Simulation summary

hexagonal SrCu2Si (P6_3/mmc, #194) by r²SCAN => electrical resistivity at 300 K 15 μΩ-cm
NaInSe2 (P-3m1) by PBEsol => volume per atom 24 Å^3/atom [experiment: NaInSe2 (R-3m): volume = 23.79 Å³/atom (diffraction)]
rhombohedral Cd2Zn3SeTe4 (R3m, #160) by PBEsol => ΔE_f -0.4 eV atom⁻¹
monoclinic Ga3Al2N4P (Cm, #8), -2% biaxial strain in the (010) plane by r²SCAN => lowest Γ-point phonon frequency excluding acoustic modes (imaginary reported as negative) 109.6 1/cm